formula; space group; system; measured; functional; volume [Å3/atom]
thortveitite-type scandium disilicate; -; +2% biaxial strain in the (001) plane; unstrained Sc2Si2O7 (C2/m): volume 11.47 Å³/atom (diffraction); PET-MAD-S 1.6 (machine-learned potential); 11.7
Mn2CoNi; #47; -; -; DFT-PBEsol; 10.6
Mg2SSe; #115; -; -; MACE-MPA-0 (machine-learned potential); 25.2
CdMn2Te3; P-3m1; -; -; SevenNet-l3i5 (machine-learned potential); 25.3
silicon carbide; #8; -; SiC (R3m): volume 10.35 Å³/atom (diffraction); PET-MAD-S 1.6 (machine-learned potential); 10.6
SnGeS4; P2/m; -; -; DFT (LDA); 20.0
InAl3As4; #160; -1.6% biaxial strain in the (0001) plane; -; DFT-PBE; 24.4
FeCoPt; #12; -; -; MACE-MPA-0 (machine-learned potential); 13.2
WFeCu2Sb2; #99; +3% uniaxial strain along [110]; -; DFT-PBEsol; 16.1
alpha-Sr2VO4; -; -1.5% biaxial strain in the (110) plane; unstrained Sr2VO4 (I4/mmm): volume 13.22 Å³/atom (diffraction); PET-OMat-S (machine-learned potential); 13.6
PbGeSi2O8; P3m1; -; -; DFT-PBEsol; 20.9
Cd4HgTe5; #44; +1% uniaxial strain along [100]; -; Stillinger-Weber (force field); 34.1